Task: estimate the r²SCAN result for rhombohedral MgZn$_{2}$O$_{3}$ in R3m, No. 160.
Answer: atomic volume 11.8 Å3/atom

Q: What does r²SCAN give for rock-salt EuO?
A: The atomic volume is 16.1 Å3/atom.
Measurements on EuO (Fm-3m) find a volume of 17.01 Å³/atom (diffraction).

Task: estimate the r²SCAN result for tetragonal perovskite KNbO$_{3}$.
Answer: atomic volume 13.0 Å3/atom
As measured, it has a volume of 12.98 Å³/atom (diffraction).

Q: What does r2SCAN+rVV10 give for monoclinic POCl$_{2}$F in C2/m, No. 12?
A: The atomic volume is 21.5 Å3/atom.

Task: estimate the r²SCAN result for cubic KMoO$_{3}$ in Pm-3m, No. 221.
Answer: atomic volume 12.0 Å3/atom

Task: estimate the r²SCAN result for SrLaCuMnO6 in Cm.
Answer: atomic volume 11.3 Å3/atom

Task: estimate the r²SCAN result for trigonal Eu$_{2}$H$_{2}$O in P-3m1, No. 164.
Answer: atomic volume 14.7 Å3/atom